Formula & Symmetry & Case & measured & Functional & Remark & Result \\
\hline
tetragonal Al1 La1 Zn3 & I4mm, tetragonal & -1.6% uniaxial strain parallel to [110] & - & r²SCAN & - & density of electronic states g(E) within roughly 0.2 eV on either side of the Fermi level 0.397 states/eV per atom; energy relative to the unstrained structure 1.861 meV atom⁻¹; tension-positive uniaxial stress -1.776 GPa \\
trigonal Bi2 Ge1 S7 Sb2 & P$\bar{3}$m1, trigonal & - & - & r²SCAN+rVV10 & - & electron effective mass m* 0.25 m_e \\
tetragonal Cd2 Pb2 S3 Te1 & P4mm, tetragonal & - & - & r²SCAN & doubtful: the gap is so narrow that the bands may be inverted & harmonic mean of the directional hole effective masses 0.151 m_e \\
CsKCa2As2 & P4mm & - & - & LDA+SOC & - & bulk modulus K 26 GPa \\
monoclinic Mo1 S4 Se2 Sn2 & C2/m, monoclinic & - & - & rev-vdW-DF2 & - & net spin moment 0.10 μB per atom \\
K2MnS2 & Ibam & -0.75% uniaxial strain along [100] & K2MnS2 (Ibam): a = 6.932, b = 12.636, c = 6.179 Å (diffraction, on the paper's own axes) & r²SCAN & - & lattice parameter a 6.813 Å; unit cell dimension b 12.71 Å; unit-cell edge length c 6.284 Å; mass density 2.407 g cm⁻³; average nearest-neighbor distance 2.733 Å; shortest S–neighbor distance in the first coordination shell 2.439 Å \\
tetragonal Ag1 Au4 La2 Sn3 & P$\bar{4}$m2, tetragonal & - & - & PET-OMat-S (machine-learned potential) & without LO-TO splitting & ω$_{max}$(Γ) 185 cm-1 \\
4H-silicon carbide & P6$_3$mc, hexagonal & relaxed from P63mc polymorph 2 & formation enthalpy = -66.6 kJ/mol (4H) & r²SCAN & - & formation enthalpy -0.36 eV atom⁻¹ \\
rhombohedral C1 Nb2 Se2 & R$\bar{3}$m, rhombohedral & initialized in the C2/m phase & - & rVV10 & - & formation enthalpy -0.76 eV atom⁻¹ \\
Fe6CoPd2Ni3 & P4mm & - & - & PET-OMat-S (machine-learned potential) & - & average volume per atom 12.0 A^3/atom \\
monoclinic Se6 Te1 V2 & C2/m, monoclinic & - & - & r²SCAN+rVV10 & - & formation enthalpy -0.54 eV atom⁻¹ \\
orthorhombic Ga4 Mn3 & Immm, orthorhombic & - & - & MACE-MPA-0 (machine-learned potential) & - & average volume per atom 14.4 A^3/atom \\
hexagonal As1 Rb1 Zn1 & P6$_3$/mmc, hexagonal & - & - & r²SCAN & - & harmonic mean of the directional hole effective masses 0.126 m_e \\
Zr2MoC2 & P-6m2 & - & - & rSCAN & - & theoretical energy band gap 0.00 eV \\
tetragonal Mg$_2$GeO$_4$ (magnesium orthogermanate) & I$\bar{4}$2d, tetragonal & - & - & SevenNet-l3i5 (machine-learned potential) & - & min. optical phonon freq. at Γ (imag. as negative) 109.0 cm-1 \\
tetragonal Er1 O1 Sn1 & P4/nmm, tetragonal & - & - & MACE-MPA-0 (machine-learned potential) & - & G$_{VRH}$ 25.90 GPa; Young's modulus (Voigt–Reuss–Hill average) 68.98 GPa; elastic constant C$_{11}$ 108.5 GPa; elastic constant C$_{12}$ 44.08 GPa; elastic constant C$_{13}$ 43.41 GPa; elastic constant C$_{33}$ 138.6 GPa \\
InGaN2 & Cmmm & - & - & mBEEF & doubtful: it includes the strain energy of another functional's geometry & formation enthalpy 1.26 eV atom⁻¹ \\
MoCu & R-3m & - & - & vdW-DF3-opt1 & - & formation enthalpy 0.33 eV atom⁻¹ \\
Ba2AlGaSn2H2 & P3m1 & +0.75% uniaxial strain along [0001] & - & GLLB-SC & - & electron effective mass m* 0.06 m_e \\
tetragonal Ga2 Ir3 V1 & P4/mmm, tetragonal & under 5 GPa pressure & - & SevenNet-l3i5 (machine-learned potential) & - & average volume per atom 14.1 A^3/atom \\
BaNiBr6 & R-3m & - & - & PET-OMAD-S (machine-learned potential) & - & G$_{VRH}$ 11.27 GPa; Young's modulus (Voigt–Reuss–Hill average) 29.50 GPa; elastic constant C$_{11}$ 31.32 GPa; elastic constant C$_{12}$ 17.20 GPa; elastic constant C$_{13}$ 20.98 GPa; elastic constant C$_{33}$ 64.74 GPa \\
tetragonal Ag1 F4 Sc1 & P4/mmm, tetragonal & - & - & GGA-PBEsol & - & average volume per atom 12.5 A^3/atom \\
cubic Mg2 Nb1 O6 Sc1 & Fm$\bar{3}$m, cubic & - & - & LDA & - & formation enthalpy -2.74 eV atom⁻¹ \\
C8H4Cl2O2 & C2/c & - & - & rVV10 & - & average volume per atom 11.9 A^3/atom \\
trigonal Cu5 Mg1 S5 Se1 & P3m1, trigonal & - & - & HSE & - & theoretical energy band gap 0.00 eV \\
monoclinic Mg1 N1 Ti2 & C2/m, monoclinic & - & - & PET-OMat-S (machine-learned potential) & doubtful & min. optical phonon freq. at Γ (imag. as negative) 130.2 cm-1 \\
orthorhombic Ag1 Bi2 Sb1 & Pmmm, orthorhombic & - & - & MACE-MPA-0 (machine-learned potential) & - & G$_{VRH}$ 13.92 GPa; Young's modulus (Voigt–Reuss–Hill average) 38.44 GPa; VRH Poisson's ratio 0.381 \\
tetragonal I (iodine) & I4/mmm, tetragonal & under 2 GPa pressure & I (Cmce) at ambient pressure: volume = 41.15 Å³/atom (100 K, diffraction) & rev-vdW-DF2 & - & average volume per atom 34.6 A^3/atom \\
Cs5AuAs2 & R-3m & - & - & GGA-PBEsol & - & min. optical phonon freq. at Γ (imag. as negative) 30.00 cm-1 \\
orthorhombic Cu1 Mo1 O4 & Cmmm, orthorhombic & - & Cu1 Mo1 O4 (γ, P-1): bulk modulus = 68 GPa (third-order Birch-Murnaghan fit, B' = 3.1, high-pressure powder XRD) & r²SCAN & - & bulk modulus K 113 GPa \\
ScZr4Tl5 & P4/mmm & - & - & PET-OMat-S (machine-learned potential) & - & average volume per atom 23.0 A^3/atom \\
cubic Al1 Mo1 Ni1 Ta1 & F$\bar{4}$3m, cubic & - & - & GGA-PBEsol & - & elastic constant C$_{44}$ 74.59 GPa; VRH Poisson's ratio 0.339; isotropic aggregate V$_P$ 5.323 km s⁻¹; transverse sound velocity v$_t$ of the polycrystalline aggregate 2.627 km s⁻¹; θ$_D$ from the mean sound velocity 360.4 K \\